{"formula": "CuAu-ordered GaInSb2", "xc": "DFT (r2SCAN)", "Γ-point frequency of the computational cell's topmost phonon branch [cm-1]": 201.0, "excess enthalpy over a mechanical mixture of F-43m InSb and F-43m GaSb [meV/atom]": 18.79}
{"formula": "In2AlGaSe4", "case": "sheet", "xc": "DFT (r2SCAN)", "Γ-point frequency of the computational cell's topmost phonon branch [cm-1]": 376.1, "ΔE_mix vs. isostructural 2D InGaSe2 and 2D InAlSe2 [meV/atom]": -3.349}
{"formula": "SnMg2O2Se2", "sg": "No. 8", "xc": "SevenNet-l3i5 (machine-learned potential)", "Γ-point frequency of the computational cell's topmost phonon branch [cm-1]": 696.8}
{"formula": "AlGaP2", "sg": "No. 8", "xc": "DFT (PBEsol)", "Γ-point frequency of the computational cell's topmost phonon branch [cm-1]": 439.5}
{"formula": "Au (gold)", "xc": "DFT (r2SCAN)", "Γ-point frequency of the computational cell's topmost phonon branch [cm-1]": 138.6, "Hill-averaged Poisson ratio": 0.442, "longitudinal wave velocity of the polycrystalline aggregate [km s⁻¹]": 3.106, "transverse acoustic velocity vT in polycrystalline form [km s⁻¹]": 1.001, "ΘD (elastic) [K]": 130.6, "lab value": "Poisson's ratio = 0.42 (fcc, as drawn), longitudinal speed of sound = 3100 m/s, or 3.1 km/s, transverse speed of sound = 1.19 km/s (polycrystal), Debye temperature = 165 K (low-temperature value)"}
{"formula": "Th4AsP3", "sg": "No. 229", "xc": "PET-MAD-S 1.6 (machine-learned potential)", "Γ-point frequency of the computational cell's topmost phonon branch [cm-1]": 218.1, "excess enthalpy over a mechanical mixture of Pm-3m ThP and Pm-3m ThAs [meV/atom]": 0.941}
{"formula": "Si3Ge", "sg": "No. 115", "xc": "GFN1-xTB (tight binding)", "Γ-point frequency of the computational cell's topmost phonon branch [cm-1]": 435.5, "ΔH_mix from the Fd-3m end members Ge and Si [meV/atom]": -72.22}
{"formula": "InScGaYN4", "sg": "No. 25", "xc": "SevenNet-0 (machine-learned potential)", "Γ-point frequency of the computational cell's topmost phonon branch [cm-1]": 522.8}
{"formula": "AlSb (aluminum antimonide)", "xc": "DFT-LDA", "Γ-point frequency of the computational cell's topmost phonon branch [cm-1]": 344.8}
{"formula": "TlCl (thallium(I) chloride)", "sg": "No. 225", "xc": "DFT (PBE)", "Γ-point frequency of the computational cell's topmost phonon branch [cm-1]": 58.74}
{"formula": "TiZrSrBaO6", "sg": "No. 82", "xc": "SevenNet-0 (machine-learned potential)", "Γ-point frequency of the computational cell's topmost phonon branch [cm-1]": 775.6}
{"formula": "Si (silicon)", "xc": "DFT (r2SCAN)", "Γ-point frequency of the computational cell's topmost phonon branch [cm-1]": 518.5}
{"formula": "Sr2TiSnO6", "sg": "Fm-3m", "xc": "DFT (PBE)", "Γ-point frequency of the computational cell's topmost phonon branch [cm-1]": 792.0}
{"formula": "Al2In2AsSb3", "sg": "Cmm2", "xc": "DFT (PBEsol)", "Γ-point frequency of the computational cell's topmost phonon branch [cm-1]": 315.8, "excess enthalpy over a mechanical mixture of P-43m In4AsSb3 and P-43m Al4AsSb3 [meV/atom]": 8.370}
{"formula": "cubic GeTe", "sg": "Fm-3m", "xc": "MACE-MPA-0 (machine-learned potential)", "Γ-point frequency of the computational cell's topmost phonon branch [cm-1]": 86.77}
{"formula": "Cu2LiNaO2", "sg": "No. 71", "xc": "DFT (PBEsol)", "Γ-point frequency of the computational cell's topmost phonon branch [cm-1]": 617.5}
{"formula": "Nb2LiNaO6", "sg": "No. 146", "xc": "DFT (PBEsol)", "Γ-point frequency of the computational cell's topmost phonon branch [cm-1]": 893.3, "excess enthalpy over a mechanical mixture of R3c LiNbO3 and R3c NaNbO3 [meV/atom]": 16.66}
{"formula": "Cd5PbSe3S2Te", "sg": "No. 8", "xc": "PET-OMat-S+D3(BJ) (machine-learned potential)", "Γ-point frequency of the computational cell's topmost phonon branch [cm-1]": 268.1, "excess enthalpy over a mechanical mixture of Cm PbCd5Se5Te and Cm PbCd5S5Te [meV/atom]": 6.189}
{"formula": "PbSnZr2H6", "sg": "No. 38", "xc": "PET-MAD-S 1.6 (machine-learned potential)", "Γ-point frequency of the computational cell's topmost phonon branch [cm-1]": 1517}
{"formula": "γ′-AlCu3", "xc": "PET-MAD-S 1.6 (machine-learned potential)", "Γ-point frequency of the computational cell's topmost phonon branch [cm-1]": 312.1}
{"formula": "Ti3ZrS5O3", "sg": "No. 38", "xc": "MACE-MPA-0+D3(BJ) (machine-learned potential)", "Γ-point frequency of the computational cell's topmost phonon branch [cm-1]": 639.5}
{"formula": "Zn6Co2FeMnBe6", "sg": "No. 121", "xc": "SevenNet-l3i5 (machine-learned potential)", "Γ-point frequency of the computational cell's topmost phonon branch [cm-1]": 434.8, "excess enthalpy over a mechanical mixture of P-4m2 Be3MnCoZn3 and P-4m2 Be3FeCoZn3 [meV/atom]": -4.912}
{"formula": "RbAgB2F8", "sg": "Amm2", "xc": "PET-MAD-S 1.6+D3(BJ) (machine-learned potential)", "Γ-point frequency of the computational cell's topmost phonon branch [cm-1]": 1075}
{"formula": "reidite (zirconium silicate)", "xc": "rigid-ion Morse (force field)", "Γ-point frequency of the computational cell's topmost phonon branch [cm-1]": 919.5}